DFT (PBE) gives ZrGeO4 [P2_1/c] (remark: without LO-TO splitting) a top optical phonon of 751 cm-1. Experimentally, ZrGeO4 (I41/a) has a highest zone-centre phonon of 802 cm⁻¹ (powder, Raman spectroscopy).
MACE-MPA-0 (machine-learned potential) predicts that Mg2SbCl [R3m] (remark: without LO-TO splitting) has a top optical phonon of 255 cm-1.
MACE-MPA-0 (machine-learned potential) gives TaNbB2 [R-3m] (remark: without LO-TO splitting) a top optical phonon of 677 cm-1.
GFN1-xTB (tight binding) gives InGa2P3 [P3m1] (ε_biax = -2.4% in the (11-20) plane) (remark: without LO-TO splitting) a top optical phonon of 380 cm-1.
PBE+D3(BJ) predicts that ZrSiTe [P4/nmm] (remark: without LO-TO splitting) has a top optical phonon of 338 cm-1.
DFT (PBE) gives In2GaNAs2 [P3m1] (remark: without LO-TO splitting) a top optical phonon of 482 cm-1.
GFN1-xTB (tight binding) gives SnGe3 [P-6m2] (remark: without LO-TO splitting) a top optical phonon of 250 cm-1.
DFT (PBEsol) predicts that InAlAsSb [P3m1] (+1.5% biaxial strain in the (10-10) plane) (remark: without LO-TO splitting) has a top optical phonon of 330 cm-1.
PBE+U predicts that a 2D form of NiCl2 (-1.2% in-plane biaxial strain) (remark: without LO-TO splitting) has a top optical phonon of 292 cm-1.
MACE-MPA-0 (machine-learned potential) gives Zn5MnSe2Te4 [Cm] (remark: without LO-TO splitting) a top optical phonon of 208 cm-1.
SevenNet-l3i5 (machine-learned potential) gives Pb2ZrSnO6 [P4mm] (remark: without LO-TO splitting) a top optical phonon of 725 cm-1.
DFT (PBE) gives InGaAl2Sb4 [P-42m] (remark: without LO-TO splitting) a top optical phonon of 306 cm-1.
PET-OMat-S (machine-learned potential) predicts that LaB2 [I4/mmm] (fixed LaC2 cell) (remark: without LO-TO splitting) has a top optical phonon of 1168 cm-1.
SevenNet-l3i5 (machine-learned potential) gives Sr2ZrPbO6 [P4/mmm] (remark: without LO-TO splitting) a top optical phonon of 692 cm-1.
DFT-LDA gives WC-type MoN [P-6m2] (ε_biax = +3% in the (0001) plane) (remark: without LO-TO splitting) a top optical phonon of 485 cm-1.
DFT (PBEsol) gives C15 CaAl2 [Fd-3m] (at 0.5 GPa) (remark: without LO-TO splitting) a top optical phonon of 366 cm-1.
SevenNet-l3i5 (machine-learned potential) gives Sr2AlBiO6 [P4/mmm] (remark: without LO-TO splitting) a top optical phonon of 703 cm-1.
SevenNet-0+D3(BJ) (machine-learned potential) gives Cu2GaInO4 [P-3m1] (remark: without LO-TO splitting) a top optical phonon of 739 cm-1.
PET-OMAD-S (machine-learned potential) predicts that PtH4 [I4_1md] (ε_biax = -1% in the (001) plane) (remark: without LO-TO splitting) has a top optical phonon of 2256 cm-1.
PET-OMAD-S (machine-learned potential) gives cubic K2TeCl6 (remark: without LO-TO splitting) a top optical phonon of 292 cm-1. Experiment gives K2TeCl6 (phase not stated) a highest zone-centre phonon of 301 cm⁻¹ (Raman-active A1g Te-Cl stretch, IR and Raman).
optB88-vdW gives a sheet of W2TeSe3 (remark: without LO-TO splitting) a top optical phonon of 283 cm-1.
DFT-LDA predicts that Al3AsSb2 [P3m1] (+3% biaxial strain in (11-20), no Poisson relaxation) (remark: without LO-TO splitting) has a top optical phonon of 336 cm-1.
PET-OMAD-S (machine-learned potential) gives HfWO5 [I4mm] (remark: without LO-TO splitting) a top optical phonon of 1019 cm-1.
r2SCAN meta-GGA predicts that c-BN ([110] axis strained uniaxially by +2.4%) (remark: without LO-TO splitting) has a top optical phonon of 1051 cm-1. In experiments on unstrained BN (zinc blende (cubic), F-43m), the highest zone-centre phonon is 1056 cm⁻¹ (Raman scattering).